Calculated properties

* CsCl-type InLa: DFT-r2SCAN cell volume per atom 31.0 Å³/atom
* B1 lead(II) selenide: rSCAN cell volume per atom 29.4 Å³/atom; vs observed: volume 28.67 Å³/atom (298 K, diffraction)
* PoTe$_3$Se$_8$ [#5]: rVV10 cell volume per atom 29.4 Å³/atom
* PNS [#145]: DFT-r2SCAN cell volume per atom 16.3 Å³/atom
* Ca$_2$AuO$_2$Br [#166]: DFT (LDA) cell volume per atom 18.7 Å³/atom
* In4Bi [P-3m1]: DFT (LDA) cell volume per atom 26.3 Å³/atom
* beta-Ta2H [C222]: PET-OMAD-S (machine-learned potential) cell volume per atom 12.7 Å³/atom
* MgZn2S3 [P3m1]: PET-OMAD-S (machine-learned potential) cell volume per atom 20.3 Å³/atom
* TiNbCuAl$_3$ [#160]: HISS cell volume per atom 14.9 Å³/atom
* Lu$_3$GaAlN$_5$ [#107]: DFT-PBEsol cell volume per atom 11.8 Å³/atom
* Sc$_3$Zr$_2$TiCo$_6$ [#65], +2.4% biaxial strain in the (001) plane: PET-OMat-S (machine-learned potential) cell volume per atom 15.8 Å³/atom
* Ba$_3$CaSbTe$_2$Cl [#71]: DFT-HSE06 cell volume per atom 39.7 Å³/atom
* La$_2$NbAsO$_8$ [#119]: DFT-PBEsol cell volume per atom 15.5 Å³/atom
* NbAuAl [#107]: PET-OMAD-S (machine-learned potential) cell volume per atom 16.3 Å³/atom
* ordered CaTe$_{0.25}$Se$_{0.75}$ [#166]: PET-MAD-S 1.6+D3(BJ) (machine-learned potential) cell volume per atom 27.1 Å³/atom
* CaCd$_3$F$_4$Cl$_4$ [#6]: rVV10 cell volume per atom 19.6 Å³/atom
* ordered CdSe$_{0.2}$Te$_{0.8}$ [#160]: r2SCAN+D3(BJ)-ATM cell volume per atom 33.4 Å³/atom
* ZrCu$_2$In [#225]: TPSS cell volume per atom 16.2 Å³/atom; vs observed: volume 16.15 Å³/atom (diffraction)
* Pd$_2$P [#225]: optB88-vdW cell volume per atom 16.0 Å³/atom
* Mg$_2$Au$_3$Sb [#164]: HISS+SOC cell volume per atom 19.2 Å³/atom
* CdAlInS$_4$ [#82]: mBEEF cell volume per atom 25.7 Å³/atom
* ordered Ga$_{1.5}$Al$_{0.5}$NP [#156]: PET-OMat-S (machine-learned potential) cell volume per atom 16.0 Å³/atom
* In$_2$SnSTe$_2$ [#156]: rev-vdW-DF2 cell volume per atom 29.6 Å³/atom
* RbCdCl$_3$ (rubidium cadmium trichloride) [#194], +0.75% biaxial strain in the (10-10) plane: DFT-r2SCAN cell volume per atom 29.5 Å³/atom; vs observed: unstrained RbCdCl3 (Pnma): volume 26.90 Å³/atom (diffraction)
* K$_2$ScF$_5$ [#123]: optB88-vdW cell volume per atom 18.6 Å³/atom
* HfWVN3 [Imm2]: TM (remark: doubtful: it relaxed to a cell whose proportions differ from the given one's by over 8%) cell volume per atom 10.3 Å³/atom
* ordered Mg$_{0.25}$Zn$_{0.75}$Se [#160]: PET-MAD-S 1.6+D3(BJ) (machine-learned potential) cell volume per atom 23.2 Å³/atom
* Li$_2$BeSiSe$_4$ [#82]: DFT-PBEsol cell volume per atom 20.7 Å³/atom
* Pt6AuMn [Fm-3m]: DFT-r2SCAN (remark: not the ground state) cell volume per atom 15.5 Å³/atom
* BeMgCd$_2$Se$_4$ [#111]: MACE-MPA-0 (machine-learned potential) cell volume per atom 25.6 Å³/atom
* InNbO3 [P4mm]: SevenNet-0 (machine-learned potential) cell volume per atom 17.2 Å³/atom
* HfGeSe [#129]: DFT-r2SCAN cell volume per atom 18.8 Å³/atom; vs observed: volume 18.61 Å³/atom (diffraction)